1. Sr<sub>3</sub>V<sub>2</sub>O<sub>3</sub>S<sub>4</sub> (#173): HSE06 calculated smallest direct band-gap energy E<sub>g</sub>,dir 2.06 eV
2. La<sub>2</sub>Hf<sub>2</sub>O<sub>5</sub>Se<sub>2</sub> (#139): GW (G₀W₀@r2SCAN) calculated smallest direct band-gap energy E<sub>g</sub>,dir 3.31 eV, calculated band gap in the presence of spin-orbit coupling 3.16 eV, calculated smallest direct gap including spin–orbit coupling (SOC) 3.16 eV
3. CuAlBr<sub>4</sub> (#112): GW (G₀W₀@r2SCAN) calculated smallest direct band-gap energy E<sub>g</sub>,dir 4.84 eV, calculated band gap in the presence of spin-orbit coupling 4.74 eV, calculated smallest direct gap including spin–orbit coupling (SOC) 4.82 eV [experiment: optical gap 4.39 eV (powder, diffuse reflectance onset)]
4. sulvanite Cu<sub>3</sub>VS<sub>4</sub> (#215), at the r2SCAN geometry: G₀W₀@PBE calculated smallest direct band-gap energy E<sub>g</sub>,dir 2.37 eV